First-principles data

PBE+D3(BJ) gives an isolated sheet of ScAgP2S6 (space group No. 163) (2 monolayers) (remark: doubtful) a hole mass (harmonic mean over directions) of 0.872 m_e.
Experimentally, KI (Fm-3m) has an ionisation energy of 7.3 eV (photoemission threshold). PBE0@PBE gives the (110) surface of KI (space group Pm-3m) (9.2 Å film) an ionization energy of 6.06 eV.
DFT-r2SCAN gives Nb2W3Mo2 (space group No. 42) a density of states within about 0.4 eV of the Fermi level of 0.540 states/eV per atom.
PET-OMat-S (machine-learned potential) gives ZrNb2Ga9 (space group No. 12) a bulk modulus of 112 GPa.
PBE+rVV10L predicts that the (1 1 1) face of diamond-cubic germanium (space group No. 227) (16.4-Å-thick slab passivated with hydrogen) (remark: doubtful: it includes the strain energy of another functional's geometry) has a surface energy relative to the bulk and H2 molecules of 0.408 J/m².
PW91 gives Hf substituting for Ti (14-fold site) in Ti (space group Cmmm) (under +3% of biaxial strain in the (10-10) plane, 8.33% Hf) a density of states within about 0.4 eV of the Fermi level of 1.213 states/eV per atom.
MACE-MPA-0 (machine-learned potential) predicts that the (11-20) face of PtSeTe (space group No. 156) (9.8 Å thick film) has a surface energy of 0.72 J/m2.
DFT-r2SCAN gives an Y dopant on a Ca site (Y_Ca) (site 1 of 2) in Ca2WMoO8 (space group No. 5) (substitution level 1/4) a calculated widest gap near the Fermi level of 3.565 eV and a calculated gap between filled and empty levels of 0.000 eV.
DFT-PBE predicts that the (0 1 0) face of CuAl3 (space group No. 12) (7.0 Å thick film) (remark: doubtful: it includes the strain energy of another functional's geometry) has a surface energy of 1.08 J/m2.
DFT-PBE predicts that a neutral S-on-Ga antisite in a sheet of GaS (36-atom cell) has a net spin moment of the cell of 1 μB and a largest spin moment on one atom of 0.260 μB.
DFT-PBE gives the (1 1 0) face of FeCo3B2 (space group No. 42) (5.5 Å thick film) a surface energy of 2.59 J/m2.
DFT (LDA) predicts that neutral interstitial O (O_i) in Sc2InAlO6 (space group No. 146) (relative to the pure elements, supercell of 40 atoms) (remark: doubtful: it includes the strain energy of another functional's geometry) has a defect formation energy of 1.01 eV.
DFT-PBEsol gives the (0 1 0) face of MnP-type palladium monosilicide (6.9 Å thick film) a work function of 4.71 eV.
DFT-PBE gives the (11-20) surface of GaAlSb2 (space group P3m1) (8.8 Å film) a surface energy of 0.43 J/m2.
PBE+D3(BJ) gives an isolated sheet of HfSeTe (space group No. 156) (3 monolayers) (remark: doubtful) a work function of 4.85 eV.
DFT-PBE predicts that a F dopant on an O site (F_O) in copper monoxide (space group No. 131) (substitution level 1/16) has a substitution energy of -0.52 eV.
DFT-PBEsol gives a vanadium dopant on a W site (site 2 of 2) in MgZnW2O8 (space group No. 3) (substitution level 1/4) a lattice constant a of 4.644 Å, a lattice constant b of 5.678 Å, a lattice constant c of 4.908 Å, a mean distance from the doped site to its 6 nearest neighbours of 1.915 Å and a change in volume per atom of -1.637 %.
In experiments on Mg0.2Zn0.8O (wurtzite, P63mc), the band gap is 3.58 eV (film, 300 K, UV-Vis transmittance and reflectance). DFT (LDA) predicts that the (1 0 0) face of ordered Mg0.2Zn0.8O (space group No. 12) (8.7 Å thick film) has a calculated band gap of 0.00 eV.
DFT (LDA) predicts that an isolated sheet of arsenic mononitride (space group No. 36) (2 monolayers) has an electron affinity of 3.63 eV.
DFT-r2SCAN gives a Ti dopant on a Ta site (Ti_Ta) in AlTaN2O (space group No. 9) (substitution level 1/6) a net spin moment of the cell of 1 μB and a largest spin moment on one atom of 0.553 μB.
In the lab, ZrSiO4 (I41/amd) shows a band gap of 6.5 eV (body-centred tetragonal, approximate). HSE06@PBE predicts that ZrSiO4 (space group I41/amd) has a calculated band gap of 6.82 eV.
DFT-PBEsol gives a neutral Ge vacancy (site 2 of 4) in Ge5Si (space group P21) (24-atom cell, Ge-rich) (remark: doubtful) a defect formation energy of 2.48 eV.
PET-MAD-S 1.6 (machine-learned potential) predicts that InS (space group Fm-3m) has a highest zone-centre vibration of the computed cell of 190.8 cm⁻¹.
DFT (LDA) predicts that a neutral Cu vacancy defect (Vac_Cu) in NaCuAs (space group No. 194) (relative to the pure elements, supercell of 24 atoms) (remark: doubtful) has a defect formation energy of 1.06 eV.